{"formula": "Na2RuBr6", "sg": "R-3", "xc": "r²SCAN+rVV10", "calculated density [g/cm3]": 4.207, "average nearest-neighbor distance ⟨d_NN⟩ [Å]": 2.592, "unit cell dimension a [Å]": 6.999, "cell parameter along the c axis [Å]": 17.49, "mean distance d_avg of the 6 nearest atoms from the Na site [Å]": 2.941}
{"formula": "molybdenum platinum boride (Mo₂PtB₂)", "sg": "Immm", "xc": "r²SCAN", "calculated density [g/cm3]": 11.84, "average nearest-neighbor distance ⟨d_NN⟩ [Å]": 2.076, "unit cell dimension a [Å]": 3.246, "unit cell dimension b [Å]": 4.760, "cell parameter along the c axis [Å]": 7.416, "mean distance d_avg of the 4 nearest atoms from the Pt site [Å]": 2.212}
{"formula": "In₄N₂S₂Se", "sg": "C2/m", "xc": "HSE06", "calculated density [g/cm3]": 5.782, "average nearest-neighbor distance ⟨d_NN⟩ [Å]": 2.301, "unit cell dimension a [Å]": 12.74, "unit cell dimension b [Å]": 3.767, "cell parameter along the c axis [Å]": 9.811, "cell angle beta (conventional cell) [degrees]": 129.7}
{"formula": "ordered Mg₀.₅Zn₀.₅Se₀.₇₅Te₀.₂₅", "sg": "Pm", "xc": "r²SCAN", "calculated density [g/cm3]": 4.335, "average nearest-neighbor distance ⟨d_NN⟩ [Å]": 2.508, "unit cell dimension a [Å]": 6.844, "unit cell dimension b [Å]": 4.195, "cell parameter along the c axis [Å]": 7.255, "cell angle beta (conventional cell) [degrees]": 90.01}
{"formula": "wurtzite GaAs", "xc": "r²SCAN", "calculated density [g/cm3]": 5.279, "average nearest-neighbor distance ⟨d_NN⟩ [Å]": 2.451, "unit cell dimension a [Å]": 3.993, "cell parameter along the c axis [Å]": 6.589, "mean distance d_avg of the 4 nearest atoms from the Ga site [Å]": 2.454, "measured": "a = 3.989, c = 6.564 Å (powder); GaAs (F-43m): density = 5.32 g/cm³ (semi-insulating)"}
{"formula": "HfSn2", "sg": "Cmcm", "xc": "r²SCAN", "calculated density [g/cm3]": 10.14, "average nearest-neighbor distance ⟨d_NN⟩ [Å]": 2.969, "unit cell dimension a [Å]": 4.133, "unit cell dimension b [Å]": 15.71, "cell parameter along the c axis [Å]": 4.197, "average distance from the Sn site to its first coordination shell [Å]": 3.009}
{"formula": "AlGa3S6", "sg": "P1", "xc": "r²SCAN", "calculated density [g/cm3]": 3.239, "average nearest-neighbor distance ⟨d_NN⟩ [Å]": 2.238, "unit cell dimension a [Å]": 6.467, "unit cell dimension b [Å]": 6.491, "cell parameter along the c axis [Å]": 7.050, "mean interatomic distance between gallium and its 4 nearest neighbouring atoms [Å]": 2.292}
{"formula": "ordered MgS₀.₂Te₀.₈", "sg": "Imm2", "xc": "r²SCAN", "calculated density [g/cm3]": 3.532, "average nearest-neighbor distance ⟨d_NN⟩ [Å]": 2.665, "unit cell dimension a [Å]": 4.453, "unit cell dimension b [Å]": 22.42, "cell parameter along the c axis [Å]": 6.254, "mean distance d_avg of the 4 nearest atoms from the Mg site [Å]": 2.733}
{"formula": "lanthanum platinum aluminum germanide (LaPtAl₄Ge₂)", "sg": "R3̄m", "xc": "r²SCAN", "calculated density [g/cm3]": 5.955, "average nearest-neighbor distance ⟨d_NN⟩ [Å]": 2.615, "unit cell dimension a [Å]": 4.198, "cell parameter along the c axis [Å]": 32.18, "mean distance d_avg of the 8 nearest atoms from the Pt site [Å]": 2.535}
{"formula": "RbCuS", "sg": "P63/mmc", "xc": "r²SCAN", "calculated density [g/cm3]": 4.305, "average nearest-neighbor distance ⟨d_NN⟩ [Å]": 2.676, "unit cell dimension a [Å]": 3.986, "cell parameter along the c axis [Å]": 10.15, "mean distance d_avg of the 12 nearest atoms from the Rb site [Å]": 3.426}
{"formula": "Al3GaSb4", "sg": "P-43m", "xc": "r²SCAN", "calculated density [g/cm3]": 4.514, "average nearest-neighbor distance ⟨d_NN⟩ [Å]": 2.668, "unit cell dimension a [Å]": 6.167, "mean interatomic distance between gallium and its 4 nearest neighbouring atoms [Å]": 2.665, "mean interatomic distance between aluminum and its 4 nearest neighbouring atoms [Å]": 2.672}
{"formula": "gallium tin selenide (GaSnSe₃)", "sg": "P3̄1m", "xc": "r²SCAN+D3(BJ)", "calculated density [g/cm3]": 5.462, "average nearest-neighbor distance ⟨d_NN⟩ [Å]": 2.570, "unit cell dimension a [Å]": 6.602, "cell parameter along the c axis [Å]": 6.851, "mean distance d_avg of the 6 nearest atoms from the Ga site [Å]": 2.649}
{"formula": "intermetallic HfRh", "sg": "Pmma", "xc": "r²SCAN", "calculated density [g/cm3]": 13.56, "average nearest-neighbor distance ⟨d_NN⟩ [Å]": 2.781, "unit cell dimension a [Å]": 4.622, "unit cell dimension b [Å]": 3.084, "cell parameter along the c axis [Å]": 4.836, "mean distance d_avg of the 12 nearest atoms from the Rh site [Å]": 2.918}
{"formula": "RbTaSCl4", "sg": "C2", "xc": "r²SCAN+D3(BJ)", "calculated density [g/cm3]": 3.805, "average nearest-neighbor distance ⟨d_NN⟩ [Å]": 2.458, "unit cell dimension a [Å]": 11.30, "unit cell dimension b [Å]": 5.282, "cell parameter along the c axis [Å]": 6.974, "cell angle beta (conventional cell) [degrees]": 112.7}
{"formula": "InGaAt6", "sg": "C2", "xc": "r²SCAN+D3(BJ)", "calculated density [g/cm3]": 7.274, "average nearest-neighbor distance ⟨d_NN⟩ [Å]": 2.917, "unit cell dimension a [Å]": 7.354, "unit cell dimension b [Å]": 12.77, "cell parameter along the c axis [Å]": 7.398, "cell angle beta (conventional cell) [degrees]": 108.3}
{"formula": "intermetallic WMoCuPt", "sg": "Pmmm", "xc": "r²SCAN", "calculated density [g/cm3]": 15.36, "average nearest-neighbor distance ⟨d_NN⟩ [Å]": 2.650, "unit cell dimension a [Å]": 3.668, "unit cell dimension b [Å]": 3.827, "cell parameter along the c axis [Å]": 4.147, "mean distance d_avg of the 12 nearest atoms from the Cu site [Å]": 2.746}
{"formula": "titanium gallium boride (Ti₃GaB)", "sg": "Cmcm", "xc": "r²SCAN", "calculated density [g/cm3]": 5.043, "average nearest-neighbor distance ⟨d_NN⟩ [Å]": 2.290, "unit cell dimension a [Å]": 3.248, "unit cell dimension b [Å]": 10.53, "cell parameter along the c axis [Å]": 8.632, "mean interatomic distance between boron and its 6 nearest neighbouring atoms [Å]": 2.190}
{"formula": "SrCa₂PbTe₃Se", "sg": "Pm", "xc": "r²SCAN", "calculated density [g/cm3]": 5.261, "average nearest-neighbor distance ⟨d_NN⟩ [Å]": 3.119, "unit cell dimension a [Å]": 7.833, "unit cell dimension b [Å]": 4.535, "cell parameter along the c axis [Å]": 7.872, "cell angle beta (conventional cell) [degrees]": 109.2}
{"formula": "intermetallic VTi₃", "sg": "Fm3̄m", "xc": "r²SCAN", "calculated density [g/cm3]": 4.758, "average nearest-neighbor distance ⟨d_NN⟩ [Å]": 2.804, "unit cell dimension a [Å]": 6.476, "mean distance d_avg of the 8 nearest atoms from the Ti site [Å]": 2.804}
{"formula": "beryllium mercury sulfide (BeHgS₂)", "sg": "R3m", "xc": "r²SCAN", "calculated density [g/cm3]": 5.787, "average nearest-neighbor distance ⟨d_NN⟩ [Å]": 2.201, "unit cell dimension a [Å]": 3.750, "cell parameter along the c axis [Å]": 19.34, "mean distance d_avg of the 5 nearest atoms from the Be site [Å]": 2.511}
{"formula": "strontium lead sulfide (Sr₄PbS₅)", "sg": "I4/mmm", "xc": "r²SCAN", "calculated density [g/cm3]": 4.349, "average nearest-neighbor distance ⟨d_NN⟩ [Å]": 3.006, "unit cell dimension a [Å]": 4.263, "cell parameter along the c axis [Å]": 30.17, "mean distance d_avg of the 6 nearest atoms from the Pb site [Å]": 3.015}
{"formula": "Ba2SrWO6", "sg": "Fm-3m", "xc": "r²SCAN", "calculated density [g/cm3]": 6.680, "average nearest-neighbor distance ⟨d_NN⟩ [Å]": 2.194, "unit cell dimension a [Å]": 8.611, "mean distance d_avg of the 6 nearest atoms from the Sr site [Å]": 2.385}
{"formula": "KTlSSe", "sg": "I2₁2₁2₁", "xc": "r²SCAN", "calculated density [g/cm3]": 4.590, "average nearest-neighbor distance ⟨d_NN⟩ [Å]": 2.731, "unit cell dimension a [Å]": 7.460, "unit cell dimension b [Å]": 7.539, "cell parameter along the c axis [Å]": 9.123, "mean distance d_avg of the 4 nearest atoms from the K site [Å]": 3.225}
{"formula": "B₅AlP₄As₂", "sg": "P3m1", "xc": "r²SCAN", "calculated density [g/cm3]": 3.590, "average nearest-neighbor distance ⟨d_NN⟩ [Å]": 1.971, "unit cell dimension a [Å]": 3.357, "cell parameter along the c axis [Å]": 16.81, "mean distance d_avg of the 4 nearest atoms from the B site [Å]": 1.990}
{"formula": "ordered BiSeI₀.₂₅Cl₀.₇₅", "sg": "Cm", "xc": "r²SCAN+D3(BJ)", "calculated density [g/cm3]": 6.107, "average nearest-neighbor distance ⟨d_NN⟩ [Å]": 2.890, "unit cell dimension a [Å]": 26.53, "unit cell dimension b [Å]": 4.133, "cell parameter along the c axis [Å]": 7.130, "cell angle beta (conventional cell) [degrees]": 105.6}
{"formula": "rubidium oxide (RbO)", "sg": "Cmce", "xc": "r²SCAN", "calculated density [g/cm3]": 3.824, "average nearest-neighbor distance ⟨d_NN⟩ [Å]": 2.158, "unit cell dimension a [Å]": 7.074, "unit cell dimension b [Å]": 7.300, "cell parameter along the c axis [Å]": 6.826, "mean interatomic distance between rubidium and its 6 nearest neighbouring atoms [Å]": 2.840, "measured": "RbO (Immm): density = 3.6 g/cm³"}
{"formula": "lanthanum palladium platinum silicide (La₄PdPtSi₆)", "sg": "C2", "xc": "r²SCAN", "calculated density [g/cm3]": 6.491, "average nearest-neighbor distance ⟨d_NN⟩ [Å]": 2.659, "unit cell dimension a [Å]": 6.030, "unit cell dimension b [Å]": 14.45, "cell parameter along the c axis [Å]": 6.028, "cell angle beta (conventional cell) [degrees]": 92.01}
{"formula": "intermetallic SrAl₄", "sg": "I4/mmm", "xc": "r²SCAN", "calculated density [g/cm3]": 2.965, "average nearest-neighbor distance ⟨d_NN⟩ [Å]": 2.669, "unit cell dimension a [Å]": 6.744, "cell parameter along the c axis [Å]": 4.816, "mean distance d_avg of the 10 nearest atoms from the Al site [Å]": 3.049, "measured": "density = 2.948 g/cm³ (X-ray density), a = 4.459 Å"}
{"formula": "beryllium magnesium selenide (BeMg₃Se₄)", "sg": "I4̄2m", "xc": "r²SCAN", "calculated density [g/cm3]": 3.477, "average nearest-neighbor distance ⟨d_NN⟩ [Å]": 2.383, "unit cell dimension a [Å]": 5.768, "cell parameter along the c axis [Å]": 11.42, "average distance from the Se site to its first coordination shell [Å]": 2.271}
{"formula": "calcium zinc oxide (Ca₃Zn₅O₈)", "sg": "P3m1", "xc": "r²SCAN", "calculated density [g/cm3]": 4.324, "average nearest-neighbor distance ⟨d_NN⟩ [Å]": 2.005, "unit cell dimension a [Å]": 3.427, "cell parameter along the c axis [Å]": 21.71, "mean distance d_avg of the 4 nearest atoms from the Ca site [Å]": 2.176}
{"formula": "Hf₄CN₃", "sg": "I4/mmm", "xc": "r²SCAN", "calculated density [g/cm3]": 13.48, "average nearest-neighbor distance ⟨d_NN⟩ [Å]": 2.258, "unit cell dimension a [Å]": 4.551, "cell parameter along the c axis [Å]": 9.131, "mean distance d_avg of the 6 nearest atoms from the Hf site [Å]": 2.278}
{"formula": "KZn₄P₂As", "sg": "P4/mmm", "xc": "HSE06", "calculated density [g/cm3]": 4.275, "average nearest-neighbor distance ⟨d_NN⟩ [Å]": 2.591, "unit cell dimension a [Å]": 4.092, "cell parameter along the c axis [Å]": 10.15, "mean distance d_avg of the 20 nearest atoms from the K site [Å]": 3.841}